| Formula | Symmetry | Case | Theory | Theoretical VBM–CBM gap [eV] | observed |
|---|---|---|---|---|---|
| CdTe₂Zn | I4̄2d, tetragonal | - | HSE06+D3 | 2.00 | - |
| SrZn(CO3)2 | R-3 | start: r²SCAN | GW (G0W0 from r²SCAN) | 7.50 | - |
| Al₄LaPt | Cmcm, orthorhombic | - | r²SCAN+rVV10 | 0.00 | - |
| NiO₈Sc₄ | Cmmm, orthorhombic | - | r²SCAN+U+rVV10 | 1.19 | - |
| chalcopyrite CuInS₂ | I4̄2d, tetragonal | - | r2SCAN meta-GGA | 0.35 | band gap = 1.43 eV (chalcopyrite) |
| Mo24AgSi7 | Im-3 | - | r2SCAN meta-GGA | 0.00 | - |
| IO₆RbSn | P6₃22, hexagonal | - | HSE06 hybrid DFT | 4.29 | - |
| I₄MgPb | P2/m, monoclinic | - | r²SCAN+rVV10 | 2.99 | - |
| Cu2SnTe2S | Cmc21 | - | HSE06+D3 | 0.62 | - |
| Na2Sn(OH)6 | P-3 | - | HSE06 hybrid DFT | 5.71 | - |
| C₁₂Fe₄GeO₁₂S₄ | P1̄, triclinic | - | r²SCAN+rVV10 | 2.57 | - |
| Cl₂CsKO₈ | R3̄m, rhombohedral | - | HSE06 hybrid DFT | 7.88 | - |
| KAg7Ta4Nb4O24 | I4mm | - | HSE06 hybrid DFT | 2.88 | - |
| B₂Ba₂CdO₆ | C2/m, monoclinic | - | HSE06 hybrid DFT | 4.99 | - |
| AsGd₁₂O₂₈Ta₃ | C2/m, monoclinic | - | HSE06 hybrid DFT | 5.07 | - |
| gurimite (Ba₃O₈V₂) | - | - | DD-r²SCANH with spin-orbit coupling | 6.64 | band gap = 3.57 eV (powder, UV-vis diffuse reflectance) |
| As₄GeTe₇ | P3̄m1, trigonal | - | HSE06 hybrid DFT | 0.41 | - |
| CaGa2O4 | P21/c | - | r2SCAN meta-GGA | 3.79 | - |
| I₈Na₂Pb₃ | C2/m, monoclinic | - | HSE06 hybrid DFT | 3.38 | - |
| Ag₃AuIr₄O₃₂S₈ | C2/m, monoclinic | - | HSE06 hybrid DFT | 3.33 | - |
| L12 AgCu₃ | - | - | revTPSS | 0.00 | - |
| Al₆Ge₅ | R3̄c, rhombohedral | - | r²SCANh | 1.01 | - |
| wurtz-kesterite Ag₂S₄SiZn | - | - | HSE06 hybrid DFT | 2.93 | band gap = 3.28 eV (monoclinic, direct) |
| O₁₂Si₅Tl₄ | C2/c, monoclinic | - | HSE06 hybrid DFT | 4.14 | - |